DFT results

When the (11-20) facet of hexagonal NbS (niobium(II) sulfide) [P-6m2] (thickness t = 8.2 Å) is calculated with WC, the calculated electronic band gap is 0.00 eV.
When the (10-10) surface of In6AsP2Sb3 [P31m] (20.1 Å film) is calculated with WC (remark: doubtful: it includes the strain energy of another functional's geometry), the surface energy is 0.39 J/m2.
We ran GGA-PBEsol on a Si_Sb center in famatinite Cu3SbS4 (1 of 4 replaced) and found that its a-axis length is 5.293 Å, its lattice constant c is 10.59 Å, its doped-site bond distance d_avg, averaged over the 4 nearest neighbours is 2.180 Å and its lattice volume change on a per-atom basis is -2.761 %.
When monoclinic SnSiO4 [Pc] is calculated with r²SCAN, the calculated largest energy gap near the Fermi level is 3.810 eV and the calculated highest occupied to lowest unoccupied eigenvalue gap is 3.810 eV.
In the lab, NiSi (Pnma) shows a work function of 4.82 eV. When the (0 1 0) facet of orthorhombic NiSi (nickel monosilicide) [Pmmn] (thickness t = 8.2 Å) is calculated with GGA-PBE, the work function Φ is 4.97 eV.
We ran RPBE on the (11-20) facet of trigonal Bi2AlGa [P3m1] (thickness t = 4.5 Å) and found that its CBM depth below vacuum is 3.44 eV.
We ran GGA-PBEsol on the (1 0 0) facet of orthorhombic ThGe2 (thorium digermanide) [Cmmm] (thickness t = 6.0 Å) and found that its surface energy is 1.23 J/m2.
Measurements on the (110) surface of ZnSe (F-43m) find an electron affinity of 4.12 eV ((110) face, photoemission ionisation energy minus band gap). When the (1 1 0) facet of zinc blende ZnSe [F-43m] (thickness t = 11.9 Å) is calculated with GGA-PBE, the CBM depth below vacuum is 3.86 eV.
Experimentally, CdP2 (phase not stated) has a band gap of 2.02 eV. We ran HSE06@PBE on tetragonal CdP2 (cadmium diphosphide) [I4122] and found that its calculated electronic band gap is 1.45 eV.
When the (0 1 0) facet of monoclinic Cd3SSeTe [Cm] (thickness t = 6.6 Å) is calculated with LDA, the CBM depth below vacuum is 4.29 eV.
We ran mBJ on Sc4AlGaN6 [Cm] and found that its m_e* is 0.67 m0.
We ran GFN1-xTB (tight binding) on B2NP [R3m] and found that its calculated electronic band gap is 1.30 eV.
We ran SevenNet-l3i5 (machine-learned potential) on Ga substituting for Sn in stannite Cu2CdSnSe4 [I-42m] (1 in 4) and found that its substitution energy is -0.44 eV.
We ran r²SCAN on the (1 1 0) facet of tetragonal CuCoAl2 [P4/mmm] (thickness t = 8.0 Å) and found that its work function Φ is 4.79 eV.
When Sn substituting for Bi (site 2 of 2) in Pb2Bi2Te5 [Cm] (1 in 8) is calculated with GGA-PBEsol, the substitution energy is 0.09 eV.
We ran GGA-PBE on the (10-10) facet of hexagonal CdS (cadmium(II) sulfide) [P63/mmc] (thickness t = 9.9 Å) (remark: doubtful: it includes the strain energy of another functional's geometry) and found that its surface energy is 0.40 J/m2.